[r2SCAN+D4] Sb₂Se₂Te, isolated sheet, in-plane uniaxial ε = +2.25%, ⊥ shortest lattice translation: directional harmonic mean hole mass ⟨1/m_h*⟩⁻¹ = 0.674 m_0
[PBE] rhombohedral NaNCO (space group R3m), under uniaxial strain of +1.6% in the [0001] direction: volume per atom = 14.9 A^3/atom [observed: unstrained NaNCO (R3m): volume = 13.93 Å³/atom (diffraction)]
[HSE06@PBE] ferroelectric LiTaO3 (space group R3c), +1.5% uniaxial strain along [11-20], other dimensions held: calculated direct gap E_g,dir = 5.584 eV [observed: unstrained LiTaO3 (R3c): smallest direct gap = 4.9 eV (298 K)]
[PBE] trigonal indium gallium aluminum nitride In₂GaAl₅N₈ (space group P3m1), ε_biax = -1.6% in the (0001) plane: volume per atom = 11.8 A^3/atom
[PBE] monoclinic Hf₂ZrSiO₈ (space group Cm), P = 5 GPa: volume per atom = 12.1 A^3/atom
[PBE+U] SnGeSi2O8 (space group Immm): calculated bandgap = 1.64 eV
[PBE] orthorhombic Sn₂GeSiO₈ (space group Pmmm), ε_biax = -1% in the (100) plane: electron band mass = 0.20 m_0
[LDA] tetragonal intermetallic RhIn₃ (space group P4₂/mnm): lattice constant a = 6.929 angstrom, unit-cell edge length c = 7.051 angstrom, density = 8.778 g cm⁻³, average nearest-neighbor distance = 2.626 angstrom [observed: a = 6.983, c = 7.111 Å (single crystal, single-crystal XRD)]
[LAK] trigonal lanthanum lutetium scandium oxide LaLuSc₂O₆ (space group P3̄m1): electron band mass = 0.94 m_0
[rev-vdW-DF2] tetragonal SbCoS₃ (space group P4mm): volume per atom = 19.2 A^3/atom
[PBEsol] A15 Zr₃Au (space group Pm3̄n): volume per atom = 20.2 A^3/atom [observed: volume = 20.64 Å³/atom (diffraction)]
[PBEsol] hafnium selenide HfSe₃, isolated sheet: electron affinity (EA) = 5.01 eV
[PET-OMat-S (machine-learned potential)] orthorhombic Al₄P₃As (space group Amm2), ε_biax = -3.6% in the (001) plane: volume per atom = 20.7 A^3/atom
[r²SCAN] PbFCl-type LaOI (space group P4/nmm) (remark: doubtful): electron band mass = 1.13 m_0
[PW91] monoclinic GeSiS₂Se₂ (space group C2), under uniaxial strain of +1% in the [001] direction (remark: doubtful): directional harmonic mean hole mass ⟨1/m_h*⟩⁻¹ = 1.033 m_0
[PBEsol] orthorhombic Ni₂PAs (space group Amm2): average DOS within approximately ±0.4 eV of the Fermi level = 0.531 states/eV per atom
[MS2] IrCo2Ag (space group P4/mmm) (remark: doubtful: it includes the strain energy of another functional's geometry): ΔH_f = 0.21 eV atom⁻¹
[PBEsol] NaCl-type ZrSe: average DOS within approximately ±0.2 eV of the Fermi level = 0.775 states/eV per atom, average Fermi velocity = 6.846 10⁵ m/s
[vdW-DF] cubic intermetallic Li₂RhAl (space group F4̄3m), under uniaxial strain of +2.4% in the [110] direction: average DOS within approximately ±0.2 eV of the Fermi level = 0.351 states/eV per atom, average Fermi velocity = 7.355 10⁵ m/s, elastic strain energy = 2.740 meV per atom, uniaxial normal stress (compression negative) = 2.322 GPa
[PBEsol] rhombohedral Ga₄AlP₂As₃ (space group R3m), ε_biax = -1.5% in the (0001) plane: volume per atom = 21.2 A^3/atom
[PBE] monoclinic titanium oxide TiO₂ (space group P2₁/c), in the HfO₂ lattice: directional harmonic mean hole mass ⟨1/m_h*⟩⁻¹ = 1.911 m_0 [observed: unstrained TiO2 (anatase, I41/amd): hole mass = 0.8 m_e (298 K)]
[r²SCAN] orthorhombic Sn₂CGe (space group Pmm2): volume per atom = 21.4 A^3/atom
[PBE+D3] monoclinic Sb₄S₄BrI₃ (space group Pm), +1% axial strain along [001] at fixed cross-section: calculated direct gap E_g,dir = 1.476 eV
[HSE06@PBE] rhombohedral zinc gallium indium oxide Zn₂GaIn₃O₈ (space group R3̄m), ε_biax = -2.4% in the (0001) plane: calculated direct gap E_g,dir = 3.195 eV